First-principles data

## NaAgSe (Cmme), on the lattice of NaAgS
TM results
remark: doubtful: it relaxed to a cell whose proportions differ from the given one's by over 8%
computed E$_g$ (direct): 2.182 eV

## PbSiO3 (Pm-3m), -4.5% biaxial strain in the (001) plane
HSE06 results
computed E$_g$ (direct): 3.426 eV

## Tl$_2$HSBr (No. 11), ε_[100] = -2%, uniaxial
RS-DDH results
computed E$_g$ (direct): 2.720 eV

## CdSnSiO$_5$ (No. 15), ε_[001] = -1.6%, uniaxial
HSE06 results
computed E$_g$ (direct): 4.284 eV

## Ba$_3$Hf$_2$PbO$_9$ (No. 164)
HSE06 results
computed E$_g$ (direct): 4.877 eV

## Ga$_5$P$_2$As$_2$Sb (No. 44)
r²SCAN0+SOC results
computed E$_g$ (direct): 2.058 eV

## Zn$_4$As$_2$IBr (No. 82), biaxial ε$_∥$ = -0.8%, (100) plane
GW (G0W0@HSE06) results
computed E$_g$ (direct): 2.617 eV

## InAlS$_3$ (No. 161)
DSH results
computed E$_g$ (direct): 2.926 eV

## half-Heusler NbRhSn
WC results
computed E$_g$ (direct): 0.901 eV

## Cs$_2$Cd$_2$SnTe$_4$ (No. 12)
GGA-PBEsol results
computed E$_g$ (direct): 1.239 eV

## Li$_2$PtO$_3$ (No. 12), +2.25% uniaxial deformation along [100], cell otherwise fixed
B3LYP results
computed E$_g$ (direct): 4.069 eV
experimental value: unstrained Li2PtO3 (C2/m): band gap = 2.3 eV (UV-visible reflectance)

## cubic BAs (F-43m), +1.6% uniaxial strain along [110]
MS2 results
computed E$_g$ (direct): 3.725 eV
experimental value: unstrained BAs (F-43m): smallest direct gap = 4.12 eV (298 K, ellipsometry)

## CaF$_2$ (No. 62)
DD-RSH-CAM results
computed E$_g$ (direct): 13.72 eV
experimental value: CaF2 (Fm-3m): smallest direct gap = 12.1 eV (far-UV reflectance)

## Ba4CaTe5 (R-3m)
GGA-PBEsol results
computed E$_g$ (direct): 1.860 eV

## BaVSbO$_6$ (No. 149)
MS1 results
computed E$_g$ (direct): 2.077 eV

## Hf$_2$ZrSiO$_8$ (No. 121)
HISS results
computed E$_g$ (direct): 6.879 eV

## CuAgHgSnSe2Te2 (C2), +1.6% biaxial strain in the (010) plane, other dimensions held
MVS results
computed E$_g$ (direct): 0.332 eV

## Mg$_2$Hg$_2$Se$_3$Te (No. 156), under biaxial strain of +2% in the (0001) plane, other dimensions fixed
evGW@r²SCAN results
computed E$_g$ (direct): 0.739 eV

## BaHfAs$_2$O$_8$ (No. 147)
DD-r²SCANH+SOC results
computed E$_g$ (direct): 7.995 eV

## MgZnO$_2$ (No. 166), ε_[0001] = -0.8%, uniaxial
r²SCAN results
computed E$_g$ (direct): 2.988 eV
experimental value: MgZnO2 (alloy, P63mc): band gap = 4.5 eV (film)

## Cd$_3$HgSTe$_3$ (No. 156), ε_[11$\bar{2}$0] = -1%, uniaxial
r²SCAN results
computed E$_g$ (direct): 0.207 eV

## Pb$_4$SnS$_4$Se (No. 166), biaxial ε$_∥$ = +1%, (0001) plane
r²SCAN results
computed E$_g$ (direct): 0.451 eV

## Al2NP (Pmn21), +1.5% biaxial strain in the (001) plane
r²SCAN results
computed E$_g$ (direct): 0.664 eV

## GaAlS$_3$ (No. 9), ε_[001] = +0.5%, uniaxial
SOGGA11-X results
computed E$_g$ (direct): 5.272 eV

## BaSiO$_3$ (No. 166)
HSE06 results
computed E$_g$ (direct): 5.593 eV

## In$_3$GaAs$_2$Sb$_2$ (No. 25)
HISS results
computed E$_g$ (direct): 0.308 eV

## Ga$_3$AlP$_3$Sb (No. 160), with the lattice vectors of Ga$_3$AlAs$_3$Sb
HSE06 results
computed E$_g$ (direct): 0.445 eV

## CsMgBr3 (P6_3/mmc, No. 194), in the CsMgCl3 lattice
GLLB-SC results
computed E$_g$ (direct): 7.689 eV

## NbIrSn (F-43m)
GW (G0W0@PBEsol) results
computed E$_g$ (direct): 1.664 eV

## InAlTe$_3$ (No. 11), with the lattice vectors of BiAlTe$_3$
HSE06 results
computed E$_g$ (direct): 1.323 eV

## 2H-AgAlO$_2$
M06-2X results
computed E$_g$ (direct): 7.723 eV

## Na$_2$Pd$_3$O$_4$ (No. 71), ε_[001] = +1%, uniaxial
optB88-vdW results
computed E$_g$ (direct): 0.301 eV